| Crystal | Symmetry | Case | expt. | Theory | Remark | Result |
|---|---|---|---|---|---|---|
| tetragonal YC2 | - | P = 12 GPa | YC2 (CaC2 type, I4/mmm) at ambient pressure: a = 3.664, c = 6.169 Å (297 K, neutron diffraction); YC2 (I4/mmm) at ambient pressure: density 4.58 g/cm³ (X-ray density) | r²SCAN | - | lattice constant a 3.551 Å; lattice constant c 6.073 Å; density 4.896 g/cm³; mean distance to the nearest neighbour 1.656 Å; shortest distance from Y to its first shell of neighbours 2.393 Å; longest distance from Y to its first shell of neighbours 2.593 Å |
| rock-salt SrSe | Fm-3m | - | zone-centre TO phonon 141 cm⁻¹ | GGA-PBEsol | without LO-TO splitting | highest zone-center phonon 137 cm⁻¹ |
| B2PSb | R3m | - | - | GGA-PBEsol | - | bulk modulus 129 GPa |
| AlB2-type NbB2 | P6/mmm | at 4 GPa | - | r²SCAN | - | density of states within about 0.2 eV of the Fermi level 0.329 states/eV per atom; mean Fermi velocity 8.558 10⁵ m/s; Drude plasma energy (mean over directions) 8.714 eV; Drude plasma energy (in the basal plane) 8.564 eV; Drude plasma energy (along c) 9.007 eV; resistivity times mean free path, ρλ (mean over directions) 5.995 10⁻¹⁶ Ω m² |
| Ga1 In2 N4 Sc1 | R-3m | - | - | PET-OMAD-S+D3(BJ) (machine-learned potential) | - | formation energy -0.56 eV per atom |
| Al1 B1 P2 | R3m | -2% [11-20] uniaxial strain | - | GGA-PBEsol | without LO-TO splitting | highest zone-center phonon 707 cm⁻¹ |
| In1 Na1 O2 | R-3m | - | - | GGA-PBEsol | - | bulk modulus 99 GPa |
| shandite-type Ni3Sn2S2 | - | - | volume 16.19 Å³/atom (diffraction) | r²SCAN | - | volume 16.3 Å³ per atom |
| rutile GeO2 | P42/mnm | started as Pnnm | optical gap 5.35 eV (rutile, direct-allowed transition) | LDA | - | calculated smallest direct gap 1.979 eV |
| antiperovskite La3AlN | Pm-3m | keeping the La3InN lattice | - | LDA+SOC | - | density of states within about 0.2 eV of the Fermi level 0.542 states/eV per atom |
| moissanite-6H (SiC) | - | - | volume 10.36 Å³/atom (6-layer polytype, diffraction) | PET-OMAD-S+D3(BJ) (machine-learned potential) | - | volume 10.2 Å³ per atom |
| Mg3ScB8 | P6/mmm | - | - | GGA-PBEsol | - | volume 9.5 Å³ per atom |